| formula | symmetry | case | theory | calculated band-gap energy [eV] | observed |
|---|---|---|---|---|---|
| Al₆As₅Sb | P4̄m2 | at a pressure of 3 GPa | DFT (r2SCAN) | 1.34 | - |
| SrZrO3 | P21/m | - | r2SCAN+D3(BJ)-ATM | 4.26 | - |
| In₂AlNAs₂ | I4̄m2 | -0.5% equibiaxial strain in (001) | MS1 | 0.00 | - |
| ordered Mg₀.₂Hg₀.₄Zn₀.₄Te | Imm2 | - | DD-RSH-CAM | 1.35 | - |
| TiSnO₄ | I4₁md | - | DFT-LDA | 1.61 | - |
| BaLaNaS3 | Cmcm | - | AM05 | 2.08 | - |
| BaSr₂I₆ | R3̄m | - | DFT (r2SCAN) | 3.83 | - |
| Cu2GeS3 | Imm2 | -1.2% uniaxial strain along [001] | SOGGA | 0.00 | unstrained Cu2GeS3 (Cc): band gap = 1.59 eV (exciton photoluminescence) |
| VTa | P4/nmm | on the lattice of VW | DFT (PBEsol) | 0.00 | - |
| AlB4N5 | Imm2 | +1% biaxial strain in the (001) plane | hybrid DFT (HSE06) | 4.60 | - |
| Nb3Mo4Cu | I4/mmm | - | LDA (VWN) | 0.00 | - |
| BaCdPt₂Al | I4̄m2 | in the unit cell of BaCdPt₂In | OFR2 | 0.00 | - |
| lanthanum oxyorthosilicate | I4₁/amd | - | evGW@r2SCAN | 4.97 | La2SiO5 (P21/c): optical gap = 4.94 eV (undoped, indirect-allowed Tauc plot, diffuse reflectance) |
| PtAl₆ | C2/m | - | DFT (PBEsol) | 0.00 | - |
| MgZrPdAl | F4̄3m | in the unit cell of MgZrPdZn | hybrid DFT (HSE06) | 0.00 | - |
| RbBiSeTe | R3m | - | DFT-LDA | 1.02 | - |